Simulation summary

compound & symmetry & system & method & remark & result & experiment \\
\hline
Re1 S1 Se1 & - & two-dimensional structure & DFT-PBEsol & - & mean density of states in a window of roughly ±0.2 eV centred on EF 0.534 states/eV per atom & - \\
ZrSiS4 & Cmmm & - & PW91 & - & mean density of states in a window of roughly ±0.2 eV centred on EF 0.132 states/eV per atom & - \\
tetragonal Co1 Ru1 Sn4 & P4/mmm, tetragonal & - & DFT-PBEsol & - & mean density of states in a window of roughly ±0.2 eV centred on EF 0.725 states/eV per atom & - \\
orthorhombic Hf1 Si6 Ta2 & C222, orthorhombic & - & DFT-r2SCAN & - & mean density of states in a window of roughly ±0.2 eV centred on EF 0.197 states/eV per atom & - \\
hexagonal Ag6 C1 Se1 & P-6m2, hexagonal & - & DFT-PBE & - & mean density of states in a window of roughly ±0.2 eV centred on EF 0.278 states/eV per atom & - \\
tetragonal As2 B1 In1 & P-4m2, tetragonal & +1.5% biaxial strain in the (001) plane & DFT (LDA) & - & mean density of states in a window of roughly ±0.2 eV centred on EF 0.035 states/eV per atom; ΔE vs. the undeformed cell 3.661 meV per atom; direction-averaged in-plane stress σip (positive for tension) 1.976 GPa & - \\
hexagonal Au2 In1 & P63/mmc, hexagonal & - & DFT-PBE & - & mean density of states in a window of roughly ±0.2 eV centred on EF 0.240 states/eV per atom & - \\
tetragonal Eu2 S1 Te1 & P4/mmm, tetragonal & - & DFT-r2SCAN & doubtful & mean density of states in a window of roughly ±0.2 eV centred on EF 0.361 states/eV per atom; spin polarization P close to the Fermi level 93.45 % & - \\
monoclinic As4 Ca1 Ni4 Sr1 & C2/m, monoclinic & +3% uniaxial strain along [100], other dimensions held & DFT-PBEsol & - & mean density of states in a window of roughly ±0.2 eV centred on EF 0.554 states/eV per atom; ΔE vs. the undeformed cell 5.422 meV per atom; applied uniaxial stress (σ > 0 for tension) 3.398 GPa & - \\
cubic Au2 Tl1 Y1 & Fm-3m, cubic & - & DFT-PBEsol & - & mean density of states in a window of roughly ±0.2 eV centred on EF 0.426 states/eV per atom; ⟨vF⟩ 8.743 10⁵ m/s & - \\
rhombohedral Pb1 Se2 Zn1 & R-3m, rhombohedral & - & PBE+SOC & doubtful & mean density of states in a window of roughly ±0.2 eV centred on EF 0.025 states/eV per atom & - \\
trigonal N4 Ti2 W1 Zr1 & P-3m1, trigonal & +2.25% shear strain between [1-100] and [11-20] & DFT-PBEsol & - & mean density of states in a window of roughly ±0.2 eV centred on EF 0.549 states/eV per atom; ΔE vs. the undeformed cell 2.748 meV per atom; shearing stress (τ) 3.761 GPa & - \\
SnSeTe & - & sheet & PW91 & - & mean density of states in a window of roughly ±0.2 eV centred on EF 0.390 states/eV per atom & - \\
orthorhombic In3 N1 Sb2 & Immm, orthorhombic & at 4.5 GPa & r2SCAN+D4 & - & mean density of states in a window of roughly ±0.2 eV centred on EF 0.289 states/eV per atom & - \\
Pb & Fm-3m & at 3 GPa & DFT-PBEsol & - & mean density of states in a window of roughly ±0.2 eV centred on EF 0.472 states/eV per atom; ⟨vF⟩ 14.87 10⁵ m/s; direction-averaged ωp 9.944 eV; direction-averaged ρλ 7.583 10⁻¹⁶ Ω m² & Pb (Fm-3m) at ambient pressure: plasma energy 7.36 eV (Drude fit by eye to infrared optical constants) \\
cubic copper sulfate (CuSO4) & F-43m, cubic & at 1.5 GPa & DFT-PBEsol & - & mean density of states in a window of roughly ±0.2 eV centred on EF 0.924 states/eV per atom; spin polarization P close to the Fermi level -99.49 %; highest spin moment of any atom 0.612 μ_B & CuSO4 (CuSO4 type, Pnma) at ambient pressure: ordered moment 0.8 μB (for Cu, neutron diffraction) \\